Computed values

Within LDA (VWN), AgNi2Sn [P4/mmm, #123] is found to have a DOS near E_F (about ±0.2 eV) of 0.647 states/eV per atom and a mean magnitude of the group velocity on the Fermi surface of 3.676 10⁵ m/s. Within DFT-HSE06, Si6TbY2 [R-3m, #166] (remark: not the ground state) is found to have a DOS near E_F (about ±0.2 eV) of 0.526 states/eV per atom, a spin polarisation of the electronic states near the Fermi level of 0.90 % and a max. atomic spin moment m_s of 6.060 μB. Within TM, AsNbSb2Ta2 [Amm2, #38] is found to have a DOS near E_F (about ±0.2 eV) of 0.189 states/eV per atom. Ag2AuZn [P4/mmm, #123] was studied in MN12-SX, where its DOS near E_F (about ±0.2 eV) equals 0.232 states/eV per atom and its mean magnitude of the group velocity on the Fermi surface equals 13.60 10⁵ m/s. AsCMoTi [P63mc, #186] was studied in r2SCAN+SOC, where its DOS near E_F (about ±0.2 eV) equals 0.464 states/eV per atom. Within DFT-PBEsol, Ti6InSb2 [P-62m] is found to have a DOS near E_F (about ±0.2 eV) of 0.577 states/eV per atom, a Hill shear modulus of 42.76 GPa, a Hill-averaged Young's modulus of 114.7 GPa, an elastic constant C11 of 182.3 GPa, an elastic constant C12 of 110.0 GPa and an elastic constant C13 of 93.33 GPa. GaPt2Sc [I4/mmm, #139] was studied in r2SCAN+SOC, where its DOS near E_F (about ±0.2 eV) equals 0.206 states/eV per atom and its mean magnitude of the group velocity on the Fermi surface equals 3.225 10⁵ m/s. Within OFR2, Mo4NbTi [Cmm2, #35] is found to have a DOS near E_F (about ±0.2 eV) of 0.828 states/eV per atom. Within HSEsol+SOC, LuMg2Zn4 [I4/mmm, #139] is found to have a DOS near E_F (about ±0.2 eV) of 0.294 states/eV per atom. Within WC, rhombohedral FeLaO3 is found to have a DOS near E_F (about ±0.2 eV) of 0.620 states/eV per atom, a spin polarisation of the electronic states near the Fermi level of -48.32 % and a max. atomic spin moment m_s of 3.078 μB. When FeLaO3 (orthorhombic perovskite, Pnma) is measured, the ordered moment is 4.6 μB (for Fe). Within DFT-r2SCAN, GePd [P213, #198] (remark: doubtful: the average over energy may be far from the value at the Fermi level itself, and can even change the other way) is found to have a DOS near E_F (about ±0.2 eV) of 0.283 states/eV per atom. Within DFT-PBEsol, CuSc3Si2Y3 [P-62m, #189] (remark: doubtful: the average over energy may be far from the value at the Fermi level itself, and can even change the other way) is found to have a DOS near E_F (about ±0.2 eV) of 1.534 states/eV per atom.